First-principles data

Within PET-MAD-S 1.6 (machine-learned potential), Ti$_{3}$MoSi$_{3}$Ge (Pm, #6) (-2% (001) biaxial strain) is found to have a volume of 14.8 Å³ per atom. Within WC, PbSiS3 (R3c) (+1% uniaxial strain along [0001]) is found to have a volume of 26.8 Å³ per atom. chromium disilicide (CrSi$_{2}$) (P6$_{4}$22, #181) was studied in PBE, where its volume equals 11.9 Å³ per atom. When CrSi2 (P6422) is measured, the volume is 12.02 Å³/atom (diffraction). rock-salt AgBr (Fm-3m) (+1% biaxial strain in the (111) plane) was studied in r2SCAN, where its volume equals 24.3 Å³ per atom. Experiment gives unstrained AgBr (Fm-3m) a volume of 24.07 Å³/atom (diffraction). Within PBEsol, YbC$_{6}$ (P6$_{3}$/mmc, #194) (-2.25% (0001) biaxial strain) (remark: doubtful) is found to have a volume of 9.8 Å³ per atom. Within rigid-ion Morse (force field), Sr$_{3}$ZrTi$_{2}$O$_{9}$ (P4/mmm, #123) is found to have a volume of 12.9 Å³ per atom. Within EAM (force field), Co$_{2}$CuAl$_{3}$ (C2/m, #12) (-1.2% (001) biaxial strain) (remark: doubtful: it relaxed to a cell whose proportions differ from the given one's by over 8%) is found to have a volume of 13.7 Å³ per atom. Within LDA, BaSrTiSnO$_{6}$ (Pmm2, #25) is found to have a volume of 12.6 Å³ per atom. Within PBEsol, InAlO$_{3}$ (Pm$\bar{3}$m, #221) is found to have a volume of 10.0 Å³ per atom. Ti$_{2}$IrNiSi$_{2}$ (Pmn2$_{1}$, #31) (-3% (100) biaxial strain) was studied in CHGNet 0.3.0 (machine-learned potential), where its volume equals 13.9 Å³ per atom. MgZnO$_{2}$ (R$\bar{3}$m, #166) (+2% [0001] uniaxial strain) was studied in PBEsol, where its volume equals 9.6 Å³ per atom. Within rev-vdW-DF2, WReS$_{4}$ (P$\bar{6}$m2, #187) is found to have a volume of 17.8 Å³ per atom. lithium carbonate (Li$_{2}$CO$_{3}$) (C2/c, #15) was studied in PBEsol+D3(BJ) (remark: doubtful: it relaxed to a cell whose proportions differ from the given one's by over 8%), where its volume equals 8.3 Å³ per atom. In experiments on it, the volume is 9.74 Å³/atom (diffraction). silver copper sulfide (AgCuS) (Cmcm, #63) was studied in PBEsol, where its volume equals 17.6 Å³ per atom. When it is measured, the volume is 18.00 Å³/atom (diffraction). Within PBE, HfZrSi$_{2}$O$_{8}$ (P$\bar{4}$m2, #115) is found to have a volume of 10.5 Å³ per atom. Within PET-OMat-S (machine-learned potential), AlIn$_{3}$N$_{2}$As$_{2}$ (Pm, #6) is found to have a volume of 19.7 Å³ per atom.